DFT results

Formula & Space group & System & Functional & Volume [Å³ per atom] & experimental value \\
\hline
Cs$_{2}$CO$_{3}$ & P6$_{3}$/mcm & - & DFT-PBEsol & 20 & Cs2CO3 (P21/c): volume = 21.21 Å³/atom (diffraction) \\
Ge$_{2}$SbGaTe$_{5}$ & P3m1 & [0001] axis strained uniaxially by +2.4% & rev-vdW-DF2 & 29 & - \\